CsCrP2S7 (C2): calculated and measured properties

Volume. In the lab it is 24.93 Å³/atom (290 K, diffraction). Calculations give 27.52 Å³/atom with GGA-PBE, 27.02 Å³/atom with HSE, 25.1 Å³/atom with GGA-PBEsol, 26.14 Å³/atom with r²SCAN and 27.65 Å³/atom with SevenNet-l3i5 (machine-learned potential).